Computed values

Calculations on CdZnSeTe (space group P3m1) (-0.5% biaxial strain in the (0001) plane) with PET-OMat-S (machine-learned potential) yield a cell volume per atom of 29.6 Å3/atom. Calculations on the Co-Pd compound Co7Pd3 (space group P3m1) (-0.5% uniaxial strain along [1-100]) with PBE yield a cell volume per atom of 12.4 Å3/atom. With PET-OMat-S (machine-learned potential), we obtain for barium ruthenium tantalum oxide (Ba2RuTaO6) (space group P4/mmm) (+1% biaxial strain in the (001) plane) a cell volume per atom of 14.0 Å3/atom. With PW91, we obtain for wurtzite GaP (space group P63mc) a cell volume per atom of 21.2 Å3/atom. In experiments on GaP (F-43m), the volume is 20.24 Å³/atom (diffraction). Calculations on CuMnP (space group P4/nmm) (+2.4% uniaxial strain along [100]) with PBE yield a cell volume per atom of 12.7 Å3/atom. With r2SCAN, we obtain for Ru4GeSi3 (space group R3) (+2% biaxial strain in the (0001) plane) a cell volume per atom of 13.7 Å3/atom. With PET-OMAD-S+D3(BJ) (machine-learned potential), we obtain for rhombohedral lanthanum oxyfluoride a cell volume per atom of 16.0 Å3/atom. Experimentally, it has a volume of 15.96 Å³/atom (diffraction). Calculations on ZrWS4 (space group P2/m) with optB88-vdW yield a cell volume per atom of 20.1 Å3/atom. Calculations on MoWP2I2 (space group P-6m2) with LDA yield a cell volume per atom of 19.8 Å3/atom. With SevenNet-l3i5 (machine-learned potential), we obtain for ruthenium iron sulfide (RuFeS4) (space group P2/m) a cell volume per atom of 14.5 Å3/atom. With PBE, we obtain for FeAsO4 (ferric arsenate) (space group Cmcm) a cell volume per atom of 12.3 Å3/atom. As measured, FeAsO4 (P21/c) has a volume of 12.36 Å³/atom (diffraction). Calculations on LaRhAs (space group I41md) (-1.5% uniaxial strain along [110]) with PBEsol yield a cell volume per atom of 21.3 Å3/atom. As measured, unstrained LaRhAs (I41md) has a volume of 21.84 Å³/atom (diffraction).